Calculated properties

- orthorhombic B3PAsSb (space group #44): GGA-PBEsol (remark: without LO-TO splitting) highest Γ-point phonon frequency 722 1/cm
- cubic Rb3Sb (rubidium antimonide) (space group #225), on the lattice of K3Sb: GGA-PBEsol (remark: without LO-TO splitting) highest Γ-point phonon frequency 99 1/cm
- orthorhombic calcium chloride (space group #58): GGA-PBEsol (remark: without LO-TO splitting) highest Γ-point phonon frequency 246 1/cm
- BaGe2 (space group P-3m1): GGA-PBEsol (remark: without LO-TO splitting) highest Γ-point phonon frequency 214 1/cm
- marcasite-type osmium diphosphide (space group #58): GGA-PBEsol (remark: without LO-TO splitting) highest Γ-point phonon frequency 539 1/cm
- hcp Ag (space group P63/mmc), +0.5% biaxial strain in the (0001) plane: EAM (force field) (remark: without LO-TO splitting) highest Γ-point phonon frequency 172 1/cm
- tetragonal TiSi2C3 (space group #119): GGA-PBEsol (remark: without LO-TO splitting) highest Γ-point phonon frequency 823 1/cm
- antiperovskite Sc3InB (space group #221): GGA-PBEsol (remark: without LO-TO splitting) highest Γ-point phonon frequency 457 1/cm
- tetragonal RuIrNiAl3 (space group #99): PET-OMAD-S (machine-learned potential) (remark: without LO-TO splitting) highest Γ-point phonon frequency 398 1/cm
- Mg2GeO4 (space group Fd-3m), +1.5% biaxial strain in the (001) plane: GGA-PBEsol (remark: without LO-TO splitting) highest Γ-point phonon frequency 729 1/cm [observed: unstrained Mg2GeO4 (Fd-3m): highest zone-centre phonon = 777 cm⁻¹ (powder, Raman)]
- beta-strontium bromide (space group #225): GGA-PBEsol (remark: without LO-TO splitting) highest Γ-point phonon frequency 113 1/cm
- trigonal BaMg2Sb2 (space group #164), -0.8% biaxial strain in the (0001) plane: GGA-PBEsol (remark: without LO-TO splitting) highest Γ-point phonon frequency 238 1/cm
- tetragonal AlB2N3 (space group #119), -0.5% biaxial strain in the (100) plane: GGA-PBEsol (remark: without LO-TO splitting) highest Γ-point phonon frequency 1112 1/cm
- rock-salt CaTe (space group Fm-3m): GGA-PBEsol (remark: without LO-TO splitting) highest Γ-point phonon frequency 162 1/cm
- β-BaCu2S2: GGA-PBEsol (remark: without LO-TO splitting) highest Γ-point phonon frequency 300 1/cm
- trigonal Al3P2As (space group #156): PET-OMAD-S (machine-learned potential) (remark: without LO-TO splitting) highest Γ-point phonon frequency 428 1/cm
- tetragonal Zr2NbCN2 (space group #107): PET-OMAD-S (machine-learned potential) (remark: without LO-TO splitting) highest Γ-point phonon frequency 612 1/cm
- hexagonal PbZnS2 (space group #186): GGA-PBEsol (remark: without LO-TO splitting) highest Γ-point phonon frequency 313 1/cm
- cubic ordered InP0.75Sb0.25 (space group #215): GFN1-xTB (tight binding) (remark: without LO-TO splitting) highest Γ-point phonon frequency 326 1/cm
- trigonal AgCuGe2 (space group #164): PET-OMat-S (machine-learned potential) (remark: without LO-TO splitting) highest Γ-point phonon frequency 203 1/cm
- zinc-blende GaAs (space group F-43m): GGA-PBEsol (remark: without LO-TO splitting) highest Γ-point phonon frequency 268 1/cm [observed: highest zone-centre phonon = 268.2 cm⁻¹ (far-infrared ellipsometry)]
- trigonal TiRhAl2 (space group #156): GGA-PBEsol (remark: without LO-TO splitting) highest Γ-point phonon frequency 342 1/cm
- tetragonal Mo2Al3 (space group #139): GGA-PBEsol (remark: without LO-TO splitting) highest Γ-point phonon frequency 345 1/cm
- trigonal SrZn2N2 (space group #164): GGA-PBEsol (remark: without LO-TO splitting) highest Γ-point phonon frequency 459 1/cm
- rhombohedral ordered In0.5Al0.5N (space group #160), +0.8% biaxial strain in the (0001) plane: GGA-PBEsol (remark: without LO-TO splitting) highest Γ-point phonon frequency 710 1/cm
- 1T-tin disulfide, at 6 GPa: PBE+D3(BJ) (remark: without LO-TO splitting) highest Γ-point phonon frequency 342 1/cm [observed: SnS2 (P-3m1) at ambient pressure: highest zone-centre phonon = 339 cm⁻¹ (single crystal, room-temperature far-infrared reflectivity)]
- hexagonal ScAuO2 (space group #194): GGA-PBEsol (remark: without LO-TO splitting) highest Γ-point phonon frequency 692 1/cm
- trigonal InAlPAs (space group #156), +2.4% biaxial strain in the (0001) plane: GGA-PBEsol (remark: without LO-TO splitting) highest Γ-point phonon frequency 400 1/cm
- ilmenite-type magnesium metastannate (space group #148): GGA-PBEsol (remark: without LO-TO splitting) highest Γ-point phonon frequency 615 1/cm
- WC-type molybdenum monocarbide, at 10 GPa: PET-OMAD-S (machine-learned potential) (remark: without LO-TO splitting) highest Γ-point phonon frequency 619 1/cm
- Hf2ZrTiN4 (space group P4mm): GGA-PBEsol (remark: without LO-TO splitting) highest Γ-point phonon frequency 647 1/cm
- rhombohedral SnCdSe2 (space group #166): GGA-PBEsol (remark: without LO-TO splitting) highest Γ-point phonon frequency 145 1/cm